| formula | symmetry | case | method | mean atomic volume [Å3/atom] | lab value |
|---|---|---|---|---|---|
| Nb4P3N | P63/mmc | - | r²SCAN+rVV10 | 14.6 | - |
| CuB2O4 | Pbam | - | r²SCAN+U+rVV10 | 10.1 | CuB2O4 (I-42d): volume 8.90 Å³/atom (diffraction) |
| AuGa3O6 | P2/m | - | r2SCAN | 13.6 | - |
| Pt3Ge5 (platinum germanide) | Pnma | - | r2SCAN | 18.1 | - |
| Ag2Ge2RuS5 | P1 | - | r²SCAN+rVV10 | 19.5 | - |
| CuAuCdO | Pbcm | - | r2SCAN | 13.9 | - |
| AuAl3S5 | P3m1 | no spin | r²SCAN+rVV10 | 19.0 | - |
| Ta-Mn-In compound Ta8Mn7In5 | P-4m2 | - | r2SCAN | 17.0 | - |
| Fe2(S2)(SO4)2·22H2O | P-1 | - | r²SCAN+rVV10 | 9.1 | - |
| Y2RuO5 | I4/m | - | r2SCAN | 13.0 | - |
| Li7TaMo4Tc3O24 | R3 | - | r²SCAN+U | 10.4 | - |
| SrCoSb2S5 | P21 | - | r2SCAN | 25.3 | - |
| SrGaO (strontium gallium oxide) | P2/m | - | r2SCAN | 20.3 | - |
| CaBi2TeSe3 | P2/m | - | r2SCAN | 30.9 | - |
| PtSe (platinum selenide) | P42/mmc | - | r²SCAN+rVV10 | 21.4 | - |
| silicon(IV) oxide | Ia-3d | - | r²SCAN0 | 14.3 | SiO2 (P3121): volume 12.58 Å³/atom (diffraction) |
| PtZrIrS5 (platinum zirconium iridium sulfide) | P2/m | - | r²SCAN+rVV10 | 19.5 | - |
| Sc-Mg-Ni compound ScMgNi5 | R3m | - | r2SCAN | 12.8 | - |
| Ti5As2 (titanium arsenide) | P4/mmm | - | r²SCAN+rVV10 | 16.7 | - |
| Ta3Pt4C (tantalum platinum carbide) | Pm | - | r2SCAN | 14.9 | - |
| Cu5NbO4 (copper niobium oxide) | P-1 | - | r2SCAN | 12.9 | - |
| AlBN2 | Pmc21 | - | r2SCAN | 9.5 | - |
| CuTiSbS4 | Pnma | - | r²SCAN+rVV10 | 20.4 | - |
| Cr3CAs | Cmcm | - | PBEsol | 10.9 | - |
| K2MnBr4Cl2 | C2/m | - | r²SCAN+U+rVV10 | 27.6 | - |
| La2V2Ge3 (lanthanum vanadium germanide) | Cmcm | - | r2SCAN | 21.7 | - |
| ZnIr2W2O10 (zinc iridium tungsten oxide) | P42/mnm | - | B3LYP | 11.2 | - |
| Au2MoCO6 | P-1 | - | r²SCAN+rVV10 | 13.8 | - |
| Ruddlesden-Popper Sr2HfO4 | - | - | r2SCAN | 15.2 | - |
| Si2Sb2Te | P21/c | - | r²SCAN+rVV10 | 29.4 | - |
| InGaS (indium gallium sulfide) | P3m1 | - | r²SCAN+rVV10 | 25.0 | - |
| LaGeP2 | P1 | - | r²SCAN+rVV10 | 22.8 | - |